Computed values

[PBE] Sc3InAlN5 (space group Imm2), (010) surface, 6.8 Å film: conduction band minimum below the vacuum level = 2.78 eV
[PBEsol] NiPdSi₂ (010) (space group Pmn2₁), 16.1 Å film: density of states within about 0.2 eV of the Fermi energy = 0.399 states/eV per atom
[r2SCAN] Si₇C (space group Amm2), Va_{Si}× defect (site 2 of 5), 32-atom cell: mean outward displacement of first-shell atoms from the defect site = -0.383 Å, greatest distance moved by any host atom = 0.606 Å
[revPBE] Si₂CGe (space group R3m), B_{Si} defect (3-fold site), 1 in 14 (remark: doubtful: it includes the strain energy of another functional's geometry): substitutional energy = 0.99 eV
[PBEsol] Ge5SiAsP5, neutral P vacancy (site 2 of 5) in a sheet, 36-atom cell (remark: doubtful): vacuum work function = 4.88 eV
[PBE0@PBE] MoSSe (space group P3̄m1), free-standing 2D crystal, 2 layers: calculated E_g = 2.04 eV; vs experiment: MoSSe (Janus 1H monolayer, P3m1): optical gap 1.75 eV (monolayer, 77 K, photoluminescence)
[PBEsol] Cu₆Ni (100) (space group C2/m), 12.6 Å film (remark: doubtful: the k-mesh, or the interpolation on it, may be too coarse): density of states within about 0.2 eV of the Fermi energy = 0.455 states/eV per atom
[PBEsol] Ti2CN (space group Pmmn): density of states within about 0.2 eV of the Fermi energy = 0.286 states/eV per atom